Calculated properties

| formula | symmetry | system | functional | remark | magnetic moment [μB/atom] | experimental value |
|---|---|---|---|---|---|---|
| SrRhAg2F8 | No. 119 | at 4 GPa | DFT (r2SCAN) | - | 0.08 | - |
| NiPd4In | Cmmm | at 3 GPa | hybrid DFT (HSE06) | - | 0.17 | - |
| MoBr4 | No. 12 | +1.6% uniaxial strain along [001] | DFT (r2SCAN) | - | 0.20 | - |
| ordered Ba0.5Sr0.5RuO3 | No. 44 | +1.5% uniaxial strain along [001] | hybrid DFT (HSE06) | - | 0.40 | - |
| beta-RbCrCl3 | C2/m | - | DFT (PBEsol) | - | 0.80 | - |
| Ti2Ag3 | No. 139 | - | revTPSS | - | 0.38 | - |
| TiVFeCo | F-43m | +1.6% biaxial strain in the (001) plane | DFT (r2SCAN) | doubtful | 0.43 | - |
| Co2Cu2Ni | No. 2 | - | optPBE-vdW | - | 0.72 | - |
| Mn2RhSe4 | No. 12 | spins 120° spiral | DFT (PBEsol) | - | 0.00 | - |
| Fe2Ga2O5 | No. 164 | spins alternating (11-20) planes | DFT (r2SCAN) | - | 0.00 | - |
| BaCuTiH6 | F-43m | -1% uniaxial strain along [111] | DFT (PBEsol) | doubtful: the cells may differ in a second way, such as a distortion that only some of them made, so their differences needn't come from the stated change | 0.11 | - |
| Cd2CrAl3O8 | No. 166 | +3.38% shear strain between [11-20] and [0001] | DFT (r2SCAN) | - | 0.21 | - |
| Co2PdPtNi8 | No. 12 | - | HSE12s | - | 1.10 | - |
| PuGe2 | No. 15 | +0.75% uniaxial strain along [001] | hybrid DFT (HSE06) | - | 0.00 | - |
| Fe3B | No. 62 | -1% biaxial strain in the (010) plane | HISS | - | 1.91 | - |
| Hf2Fe2In | No. 127 | - | PBEsol+SOC | - | 0.50 | - |
| Ba3IrO6 | No. 12 | +1.2% biaxial strain in the (010) plane | DFT (PBEsol) | doubtful: two programs disagree under PBEsol | 0.30 | - |
| FeTi2Ga2 | No. 127 | +3% biaxial strain in the (001) plane | PBEsol+SOC | - | 0.19 | - |
| CoPt3 | No. 12 | spins up-up-down | DFT (PBEsol) | - | 0.23 | Co0.25Pt0.75 (Pm-3m): saturation moment per atom 0.61 μB |
| MnTl12 | Im-3 | - | DFT-LDA | - | 0.31 | - |
| V2MnIr9 | No. 123 | - | DFT (PBEsol) | not the ground state | 0.23 | - |
| Ce2CuO4 | No. 139 | - | DFT-LDA | - | 0.15 | - |
| Ni9ZnSn2 | No. 123 | - | DFT (PBEsol) | - | 0.12 | - |
| KNiGaF6 | No. 149 | spins up-up-down | DFT (PBEsol) | - | 0.07 | - |
| Mn2S3 | No. 167 | at 4.5 GPa | mBEEF | - | 0.00 | - |
| Ir12Co2Ni | No. 87 | - | rMS-RPBEl | - | 0.31 | - |
| Fe4MnCoPt4Ni2 | No. 99 | - | DFT (r2SCAN) | - | 1.78 | - |
| VCo2PdN | No. 123 | - | DFT (PBEsol) | - | 0.31 | - |
| LaFe2Ga | No. 194 | - | DFT (PBEsol) | doubtful | 0.58 | - |
| SrFe2Se4 | No. 87 | +1.6% biaxial strain in the (001) plane | DFT (r2SCAN) | - | 0.86 | - |
| CsKUBr6 | No. 216 | +0.5% biaxial strain in the (111) plane | HSE03 | - | 0.22 | - |
| Heusler InMnAu2 | - | on the lattice of MgMnAu2 | r2SCAN+SOC | - | 1.02 | - |